Computed values

Task: estimate the r²SCAN result for TiZrHf2Si4 (#6).
Answer: lattice constant a 5.200 Å, lattice constant b 3.742 Å, lattice constant c 6.822 Å, density 7.612 g/cm³, mean distance to the nearest neighbour 2.556 Å and β of the conventional cell 90.56 °

Task: estimate the GGA-PBEsol result for Mn2B (#140).
Answer: lattice constant a 5.011 Å, lattice constant c 4.063 Å, density 7.858 g/cm³, mean distance to the nearest neighbour 2.105 Å and mean distance from B to its 10 nearest neighbours 2.120 Å
Measurements on Mn2B (I4/mcm) find a = 5.149, c = 4.209 Å (tetragonal) and a density of 7.2 g/cm³ (tetragonal, 298 K).

Q: What does r²SCAN give for AlCu5 (#189)?
A: The lattice constant a is 4.430 Å, the lattice constant c is 4.191 Å, the density is 8.036 g/cm³, the mean distance to the nearest neighbour is 2.555 Å and the mean distance from Al to its 12 nearest neighbours is 2.563 Å.

Q: What does GGA-PBEsol give for CoFe3Mo (#8)?
A: The lattice constant a is 9.015 Å, the lattice constant b is 2.890 Å, the lattice constant c is 6.350 Å, the density is 9.111 g/cm³, the mean distance to the nearest neighbour is 2.453 Å and the β of the conventional cell is 134.7 °.

Q: What does GGA-PBEsol give for Ni3Mo (#123)?
A: The lattice constant a is 2.552 Å, the lattice constant c is 7.108 Å, the density is 9.759 g/cm³, the mean distance to the nearest neighbour is 2.481 Å and the mean distance from Mo to its 12 nearest neighbours is 2.591 Å.

Task: estimate the GGA-PBEsol result for Al3Ni2CoRu2 (#160).
Answer: lattice constant a 4.094 Å, lattice constant c 20.15 Å, density 7.827 g/cm³, mean distance to the nearest neighbour 2.490 Å and mean distance from Ru to its 8 nearest neighbours 2.511 Å

Q: What does r²SCAN give for Zr3Ta3Ir2 (R32)?
A: The lattice constant a is 7.465 Å, the lattice constant c is 9.088 Å, the density is 13.64 g/cm³, the mean distance to the nearest neighbour is 2.698 Å and the mean distance from Ir to its 12 nearest neighbours is 2.945 Å.

Task: estimate the GGA-PBEsol result for USbSe (#129).
Answer: lattice constant a 4.098 Å, lattice constant c 8.439 Å, density 10.28 g/cm³, mean distance to the nearest neighbour 2.883 Å and mean distance from Sb to its 8 nearest neighbours 3.069 Å
Experiment gives USbSe (P4/nmm) a = 4.173, c = 8.681 Å (diffraction).

Q: What does r²SCAN give for B1 ZnSe?
A: The lattice constant a is 5.317 Å, the density is 6.380 g/cm³, the mean distance to the nearest neighbour is 2.658 Å and the mean distance from Se to its 6 nearest neighbours is 2.658 Å.
Experiment gives ZnSe (cubic, F-43m) a density of 5.264 g/cm³ (single crystal, 300 K).

Task: estimate the GGA-PBEsol result for PtFe6Mn (#25).
Answer: lattice constant a 2.840 Å, lattice constant b 4.088 Å, lattice constant c 8.071 Å, density 10.37 g/cm³, mean distance to the nearest neighbour 2.426 Å and mean distance from Fe to its 8 nearest neighbours 2.470 Å

Task: estimate the HSE06+D3 result for a free-standing 2D crystal of BSe.
Answer: lattice constant a 3.219 Å, mean distance to the nearest neighbour 1.894 Å and height between the outermost atoms 3.565 Å

Task: estimate the HSE result for HgMgS2 (#122).
Answer: lattice constant a 5.771 Å, lattice constant c 11.64 Å, density 4.951 g/cm³, mean distance to the nearest neighbour 2.478 Å and mean distance from Hg to its 4 nearest neighbours 2.567 Å

Task: estimate the r²SCAN result for CuV5 (#123).
Answer: lattice constant a 3.008 Å, lattice constant c 8.637 Å, density 6.764 g/cm³, mean distance to the nearest neighbour 2.548 Å and mean distance from V to its 14 nearest neighbours 2.737 Å

Q: What does r²SCAN+D3(BJ) give for rhombohedral WS2?
A: The lattice constant a is 3.169 Å, the lattice constant c is 18.58 Å, the density is 7.643 g/cm³, the mean distance to the nearest neighbour is 2.404 Å and the mean distance from W to its 6 nearest neighbours is 2.404 Å.
Measurements on WS2 (R3m) find a = 3.16, c = 18.45 Å (3R) and a density of 7.73 g/cm³ (3R).

Task: estimate the r²SCAN result for CoMoTiNb (#99).
Answer: lattice constant a 3.128 Å, lattice constant c 6.102 Å, density 8.221 g/cm³, mean distance to the nearest neighbour 2.675 Å and mean distance from Mo to its 14 nearest neighbours 2.876 Å

Task: estimate the r²SCAN result for alpha-MoB2 (P6/mmm).
Answer: lattice constant a 3.019 Å, lattice constant c 3.329 Å, density 7.431 g/cm³, mean distance to the nearest neighbour 1.965 Å and mean distance from Mo to its 12 nearest neighbours 2.410 Å
When it is measured, a = 3.05 Å (AlB2 (C32) type, boron-deficient, near 70 at.% B, X-ray diffraction) and the density is 7.78 g/cm³ (hexagonal, theoretical density).